Calculated properties

Q: What does PBE0 give for 2H-tin(IV) sulfide (+1.6% biaxial strain parallel to (0001))?
A: The theoretical direct gap Eg,dir is 2.733 eV.
When unstrained SnS2 (CdI2 type, P-3m1) is measured, the smallest direct gap is 2.88 eV (single crystal, forbidden direct transitions, optical absorption).

Q: What does GW (G0W0 from PBE) give for β-silicon carbide (at a pressure of 10 GPa)?
A: The theoretical direct gap Eg,dir is 5.666 eV.
Measurements on SiC (cubic, F-43m) at ambient pressure find a smallest direct gap of 6.0 eV (300 K).

Task: estimate the DFT (PBEsol) result for GeTiO₄ (space group P6₃).
Answer: theoretical direct gap Eg,dir 4.356 eV

Q: What does HSE06 hybrid DFT give for Ge₅Se₄Te (space group C2/m) (at a pressure of 0.5 GPa)?
A: The theoretical direct gap Eg,dir is 0.305 eV.

Q: What does PBE0 give for Pb₂TeS (space group R3̄m) (+1.5% biaxial strain parallel to (0001))?
A: The theoretical direct gap Eg,dir is 1.670 eV.

Q: What does HSE06 hybrid DFT give for TiHf₂S₃Se₃ (space group Cm)?
A: The theoretical direct gap Eg,dir is 1.064 eV.

Q: What does PBE0 give for Hf₂GeO₆ (space group Immm)?
A: The theoretical direct gap Eg,dir is 3.320 eV.

Q: What does DFT (PBEsol) give for Hf₄Bi₂LiNaO₁₂ (space group Pm)?
A: The theoretical direct gap Eg,dir is 3.607 eV.

Task: estimate the rVV10 result for MoW₃Se₈ (space group P6̄m2) (+0.5% biaxial strain parallel to (0001)).
Answer: theoretical direct gap Eg,dir 1.239 eV

Q: What does DFT (PBE) give for GeSi9 (space group I-4m2)?
A: The theoretical direct gap Eg,dir is 0.544 eV.

Task: estimate the GLLB-SC result for 1T-tin(IV) selenide (space group P3̄m1) (ε_[11̄00] = -0.75%, uniaxial).
Answer: theoretical direct gap Eg,dir 1.437 eV
Experimentally, unstrained SnSe2 (CdI2 type, P-3m1) has a smallest direct gap of 1.97 eV (single crystal, 77 K, allowed direct transitions, optical absorption edge).

Q: What does B3LYP give for 1T-HfSe2 (space group P-3m1) (at 3 GPa)?
A: The theoretical direct gap Eg,dir is 2.486 eV.
In experiments on HfSe2 (1T, P-3m1) at ambient pressure, the smallest direct gap is 2.02 eV (reflectivity).

Q: What does HSE06@PBE give for beta-quartz silicon dioxide (+0.8% biaxial strain parallel to (112̄0))?
A: The theoretical direct gap Eg,dir is 7.510 eV.
In experiments on unstrained SiO2 (P42/mnm), the optical gap is 8.75 eV (single crystal, 290 K, optical absorption threshold).

Task: estimate the HSE06@PBE result for MoWSeSTe₂ (space group P3m1).
Answer: theoretical direct gap Eg,dir 1.262 eV

Q: What does DFT (PBEsol) give for zinc-blende beryllium selenide (space group F4̄3m) (ε_[110] = -1%, uniaxial)?
A: The theoretical direct gap Eg,dir is 4.235 eV.
In experiments on unstrained BeSe (zincblende, F-43m), the smallest direct gap is 5.5 eV (direct gap at zone centre).

Task: estimate the PBE0@PBE result for K3TaO8 (space group I-42m) (-1.6% biaxial strain in the (001) plane).
Answer: theoretical direct gap Eg,dir 6.477 eV